{"formula": "CdI2-type germanium diiodide", "case": "free-standing 2D crystal, 1-layer-thick film", "xc": "HSE06@PBE", "electron affinity [eV]": 3.4}
{"formula": "InGa2As3 (100)", "sg": "I-4m2", "case": "d_slab = 4.2 Å", "xc": "rVV10", "electron affinity [eV]": 4.1}
{"formula": "bismuth oxysulfide (100)", "sg": "I4/mmm", "case": "d_slab = 7.6 Å", "xc": "PBEsol", "electron affinity [eV]": 3.3}
{"formula": "chalcopyrite-type zinc tin antimonide (110)", "case": "d_slab = 4.4 Å", "xc": "SCAN", "electron affinity [eV]": 4.4}
{"formula": "GaAl3As4 (010)", "sg": "Cm", "case": "d_slab = 6.0 Å", "xc": "LDA", "electron affinity [eV]": 4.7}
{"formula": "Bi4Te5S", "case": "free-standing 2D crystal", "xc": "PBEsol", "remark": "doubtful", "electron affinity [eV]": 4.4}
{"formula": "SnGeF4", "sg": "P21", "case": "sheet, 2 layers", "xc": "r2SCAN+rVV10+SOC", "electron affinity [eV]": 2.5}
{"formula": "TaReS4", "sg": "Pm", "case": "free-standing 2D crystal, 1-layer-thick film", "xc": "HSEsol", "electron affinity [eV]": 4.7}
{"formula": "epsilon-indium monoselenide", "sg": "P-6m2", "case": "free-standing 2D crystal, 3 monolayers", "xc": "LDA", "electron affinity [eV]": 5.1, "experiment": "InSe (layered, R3m): electron affinity 4.45 eV (few layers)"}
{"formula": "rocksalt cesium chloride (001)", "sg": "Fm-3m", "case": "d_slab = 3.5 Å", "xc": "PBE", "electron affinity [eV]": 1.3}
{"formula": "rock-salt BaS", "sg": "Fm-3m", "case": "(110) surface, 9.1 Å film", "xc": "PBE+D3(BJ)", "electron affinity [eV]": 1.8, "experiment": "BaS (cubic, Fm-3m): electron affinity 0.84 eV (800 K)"}
{"formula": "Pb2SSe (11-20)", "sg": "P3m1", "case": "d_slab = 8.4 Å", "xc": "LDA", "electron affinity [eV]": 4.0}
{"formula": "2H-tungsten ditelluride", "case": "free-standing 2D crystal, 3 monolayers", "xc": "PBE", "electron affinity [eV]": 3.7}
{"formula": "InAl2P3 (010)", "sg": "Imm2", "case": "d_slab = 11.9 Å", "xc": "PBE+D3(BJ)", "electron affinity [eV]": 4.5}
{"formula": "CdZn4S5", "sg": "R3m", "case": "(11-20) surface, 3.8 Å film", "xc": "PBEsol", "electron affinity [eV]": 3.4}
{"formula": "alpha-quartz SiO2", "sg": "P3221", "case": "(0001) surface, 10.9 Å film", "xc": "PBE", "electron affinity [eV]": 4.5, "experiment": "SiO2 (amorphous): electron affinity 0.9 eV (300 K, approximate)"}
{"formula": "LiH", "sg": "Fm-3m", "case": "(001) surface, 10.1 Å film", "xc": "r2SCAN", "electron affinity [eV]": 1.4}
{"formula": "CaZn2Sb2 (11-20)", "sg": "P-3m1", "case": "d_slab = 4.5 Å", "xc": "PBEsol", "electron affinity [eV]": 3.1}
{"formula": "aluminum antimonide (110)", "case": "d_slab = 17.5 Å", "xc": "PBEsol", "electron affinity [eV]": 4.3, "experiment": "electron affinity 3.65 eV (single crystal, (110) face, photoelectric threshold minus gap)"}
{"formula": "4H-germanium (0001)", "case": "H-terminated 6.7 Å slab", "xc": "PBE", "electron affinity [eV]": 4.0}
{"formula": "zirconium titanate (001)", "sg": "P2_1", "case": "d_slab = 15.4 Å", "xc": "PBE", "electron affinity [eV]": 1.6}
{"formula": "Cd2SeTe (11-20)", "sg": "P3m1", "case": "d_slab = 6.6 Å", "xc": "PBEsol", "electron affinity [eV]": 3.7}
{"formula": "HfSnS4", "case": "(110) surface slab, t_film ≈ 8 Å, surface ∥ parent {100}_cubic, outermost S → O", "xc": "LDA", "electron affinity [eV]": 5.4}
{"formula": "Zn3SSeTe (11-20)", "sg": "P3m1", "case": "d_slab = 6.1 Å", "xc": "PBEsol", "electron affinity [eV]": 3.8}